Computed values

When B4N3As in P-6m2 is calculated with HSE06@PBE, the theoretical E$_{gap}$ is 0.40 eV.
We ran rev-vdW-DF2 on stannite-type Cu$_{2}$ZnSnS$_{4}$ and found that its theoretical E$_{gap}$ is 0.00 eV.
We ran PBE0@PBE on Y$_{2}$GaN$_{3}$ in No. 8 and found that its theoretical E$_{gap}$ is 3.47 eV.
We ran HSEsol on AsSbSTe$_{2}$ in No. 160 and found that its theoretical E$_{gap}$ is 0.00 eV.
When Sn3SiTe8 in P-3m1 is calculated with LDA (VWN), the theoretical E$_{gap}$ is 0.00 eV.
When SiGe in No. 225 is calculated with revPBE, the theoretical E$_{gap}$ is 0.00 eV. In the lab, Si0.5Ge0.5 (alloy, amorphous) shows an optical gap of 1.43 eV (film, hydrogenated a-Si,Ge:H, about 50 at.% Ge, magnetron sputtered, Tauc plot).
When LiZn in R-3m is calculated with PBE, the theoretical E$_{gap}$ is 0.00 eV.
When WMo$_{3}$Se$_{8}$ in No. 25 (ε$_{biax}$ = +1.5% in the (010) plane) is calculated with GW (G0W0@PBE), the theoretical E$_{gap}$ is 1.19 eV.
We ran rVV10 on GaSb in P4/mmm and found that its theoretical E$_{gap}$ is 0.00 eV. When GaSb (sphalerite, F-43m) is measured, the band gap is 0.7 eV.
We ran r2SCAN on Ba$_{3}$ZrTi$_{2}$O$_{9}$ in No. 25 (+3.6% (001) biaxial strain, out-of-plane dimension fixed) and found that its theoretical E$_{gap}$ is 2.40 eV.
We ran LDA on Sc6InN7 in Immm (at 3 GPa) and found that its theoretical E$_{gap}$ is 0.20 eV.
When GaPN$_{2}$O in No. 8 (ε$_{biax}$ = +3% in the (001) plane) is calculated with HSE06@PBE, the theoretical E$_{gap}$ is 4.49 eV.
We ran HSE06@PBE on Ga$_{5}$Al$_{3}$Se$_{8}$ in No. 156 and found that its theoretical E$_{gap}$ is 1.65 eV.
We ran LDA on wurtzite GaN in No. 186 and found that its theoretical E$_{gap}$ is 1.72 eV. Measurements on it find a band gap of 3.4 eV (wurtzite, optical).
We ran PBEsol0 on HfZrO$_{4}$ in No. 65 and found that its theoretical E$_{gap}$ is 6.01 eV.
We ran HSE06@PBE on Ga2AlN3 in Immm (+1% uniaxial strain along [001], other dimensions held) and found that its theoretical E$_{gap}$ is 2.41 eV. In experiments on Ga2AlN3 (alloy, P63mc), the band gap is 4.09 eV (film, photoluminescence peak).
When GaSBr in No. 59 (-1.2% strain applied along the [010] axis) is calculated with GW (G0W0@PBE), the theoretical E$_{gap}$ is 2.36 eV.
When ZnMnO$_{2}$ in No. 99 is calculated with LDA, the theoretical E$_{gap}$ is 0.00 eV.
When TaNbN$_{2}$ in No. 187 (ε$_{biax}$ = +1% in the (0001) plane) is calculated with revPBE, the theoretical E$_{gap}$ is 0.00 eV.
When TiSnSi$_{2}$O$_{8}$ in No. 47 is calculated with HSEsol, the theoretical E$_{gap}$ is 3.12 eV.
We ran HSE06 on Ge$_{2}$BiSbTe$_{5}$ in No. 160 and found that its theoretical E$_{gap}$ is 0.41 eV.
When PbZrO$_{3}$ in No. 38 is calculated with r2SCAN, the theoretical E$_{gap}$ is 3.11 eV.
When LiSbTe$_{2}$ in No. 166 is calculated with PBEsol, the theoretical E$_{gap}$ is 0.67 eV.
When tetragonal double perovskite Sr$_{2}$GaSbO$_{6}$ is calculated with HSE06@PBE, the theoretical E$_{gap}$ is 2.66 eV. Experimentally, it has a band gap of 3.52 eV (powder, 295 K, diffuse reflectance).
We ran LDA on Zr2Pd3AlCl2 in I-4m2 (at a pressure of 0.5 GPa) and found that its theoretical E$_{gap}$ is 0.00 eV.
We ran PBE0 on Cd$_{2}$SnGeO$_{6}$ in No. 146 and found that its theoretical E$_{gap}$ is 3.23 eV.
We ran PBE on Ag$_{2}$S in No. 63 (ε$_{biax}$ = -0.5% in the (001) plane) and found that its theoretical E$_{gap}$ is 1.08 eV. In the lab, unstrained Ag2S (P21/c) shows a band gap of 0.9 eV (300 K).
When Mg$_{5}$ZnO$_{6}$ in No. 12 is calculated with PBE, the theoretical E$_{gap}$ is 3.48 eV.
When SnSSe in No. 186 is calculated with HSEsol, the theoretical E$_{gap}$ is 0.00 eV. In the lab, SnSSe (alloy, P-3m1) shows a band gap of 1.59 eV (nanostructure, diffuse reflectance).
We ran MS2 on B2S2Te in I41md (-3.6% uniaxial strain along [110]) and found that its theoretical E$_{gap}$ is 2.07 eV.
When Mg$_{2}$TiGeO$_{6}$ in No. 146 (+3.6% (0001) biaxial strain, out-of-plane dimension fixed) is calculated with PBEsol, the theoretical E$_{gap}$ is 2.87 eV.
We ran PBEsol on Zn3STe2 in C222 and found that its theoretical E$_{gap}$ is 1.06 eV.